Computed values

B2CSe (I-42d, tetragonal), at 5 gigapascals; DFT (PBEsol); theoretical direct band gap 0.557 eV
GaSb3N3As (P3m1, trigonal); DFT (PBEsol); lowest zone-centre optic mode frequency (negative when imaginary) 15.56 cm-1
MgV2O6 (C2/m, monoclinic), +1.6% (001) biaxial strain, out-of-plane dimension fixed; DD-r²SCANH (remark: doubtful: this method may have relaxed the cell to another structure than the given one); theoretical direct band gap 5.457 eV
SrMoF6 (C2/m, monoclinic); HSE03; magnetization M 0.2 μ_B/atom
1T-VSe2 (P-3m1, trigonal); DFT-LDA; D(E) averaged from about 0.2 eV below to about 0.2 eV above EF 0.747 states/eV per atom; ⟨vF⟩ 3.257 10⁵ m/s; highest spin moment of any atom 0.000 μ_B; electron spin polarization in an energy window around EF 0.88 %
RhTeS2 (C2/m, monoclinic), (001) in-plane biaxial strain of +1.6%; r2SCAN meta-GGA; volume 22 A^3/atom
YSc2InN4 (Cmmm, orthorhombic); DFT (PBEsol) (remark: doubtful: two programs disagree under PBEsol); hole eff. mass (directional harmonic avg.) 0.744 m₀
KTlCu4Nb2S8 (Pm, monoclinic); r2SCAN meta-GGA; lattice constant a 5.512 Å; unit-cell edge length b 7.429 Å; c 9.552 Å; volumetric mass density 4.148 g/cm3; mean NN distance 2.428 Å; ∠(a, c) of the conventional cell 105.8 degrees
KLiMgTe2 (P3m1, trigonal); PET-OMAD-S+D3(BJ) (machine-learned potential); volume 29 A^3/atom
TiNbSiGe (Pmm2, orthorhombic); DFT (PBEsol); volume 15 A^3/atom
AsSBr (P63mc, hexagonal); PET-OMat-S+D3(BJ) (machine-learned potential); formation energy -0.4 eV atom⁻¹
Sc2MoAl2Ga (C2/m, monoclinic), [010], [100] shear strain component = +5.4%; PBEsol+DMFT; largest persistent d-electron local moment in the paramagnet 0.156 μ_B; largest unscreened (instantaneous) d-shell local moment 1.787 μ_B; quasiparticle mass enhancement 1/Z 1.053
Sr4SSe3 (P4/mmm); SevenNet-l3i5 (machine-learned potential); elastic stiffness coefficient c44 16.56 GPa; ν_VRH 0.281; vL (polycrystal) 4.158 km/s; vt (polycrystal) 2.294 km/s; θD from the mean sound velocity 243.8 K
AuInSe2 (C2, monoclinic); DFT (PBEsol); hole eff. mass (directional harmonic avg.) 0.351 m₀; G_Hill 9.66 GPa; E_VRH 26.05 GPa; ν_VRH 0.348; vL (polycrystal) 2.329 km/s
Zr3W2AlC2 (P3m1); SCAN; D(E) averaged from about 0.2 eV below to about 0.2 eV above EF 0.681 states/eV per atom
Y2PtGe (Amm2, orthorhombic); DFT (PBEsol); vt (polycrystal) 2.252 km/s; θD from the mean sound velocity 267.9 K
Na2HgSiS4 (I-42m), -4.5% uniaxial strain along [110], other dimensions held; HSE06 hybrid DFT; theoretical energy band gap 2.4 eV
Y4Te3 (R-3m); PET-OMAD-S (machine-learned potential) (remark: without LO-TO splitting); ω_max(Γ) 190 cm-1
RuSn2 (I4/mcm, tetragonal), (100) in-plane biaxial strain of -0.8%; r2SCAN meta-GGA; D(E) averaged from about 0.2 eV below to about 0.2 eV above EF 0.606 states/eV per atom; energy difference ΔE with respect to the unstrained lattice 1.983 meV/atom; average in-plane stress (tensile positive) -2.060 GPa
delafossite CuGaO2 (R-3m); SCAN (remark: doubtful: it includes the strain energy of another functional's geometry); formation energy -1.5 eV atom⁻¹
ε-Cu3Sn (Pmmn, orthorhombic), [010], [100] shear strain component = +3%; MACE-MPA-0 (machine-learned potential); lowest zone-centre optic mode frequency (negative when imaginary) 82.15 cm-1
CoPtNi2GeSi (P4mm, tetragonal); HSE06 hybrid DFT; D(E) averaged from about 0.4 eV below to about 0.4 eV above EF 0.429 states/eV per atom
Cd2Zn4SeS5 (P1, triclinic); DFT (PBEsol); static relative permittivity 10
Nb2VSi2 (P4/mbm, tetragonal); r²SCAN+SOC; formation energy -0.7 eV atom⁻¹
MgIrRhAl (F-43m); MS1; formation energy -0.8 eV atom⁻¹
Rb6Cl2IBr3 (C2, monoclinic); rev-vdW-DF2 (remark: doubtful); hole eff. mass (directional harmonic avg.) 2.011 m₀
Ti5Al2 (C2/m, monoclinic), at 12 gigapascals; DFT-LDA; volume 14 A^3/atom
TiOs2Sn (Fm-3m, cubic); DFT (PBEsol); ν_VRH 0.290; vL (polycrystal) 5.341 km/s; vt (polycrystal) 2.905 km/s; θD from the mean sound velocity 388.2 K
Zn6ZrO8 (Fm-3m, cubic); r2SCAN meta-GGA; hole eff. mass (directional harmonic avg.) 0.870 m₀
PdSn (P63/mmc, hexagonal); PBEsol+DMFT; largest persistent d-electron local moment in the paramagnet 0.017 μ_B; largest unscreened (instantaneous) d-shell local moment 0.710 μ_B; quasiparticle mass enhancement 1/Z 1.016
Au5Sn (R32, rhombohedral), at 10 gigapascals; r²SCAN+rVV10; volume 17 A^3/atom; vs measured: Au5Sn (R32) at ambient pressure: volume = 17.88 Å³/atom (diffraction)
ScNbCo4 (F-43m, cubic); DFT-LDA; D(E) averaged from about 0.2 eV below to about 0.2 eV above EF 1.293 states/eV per atom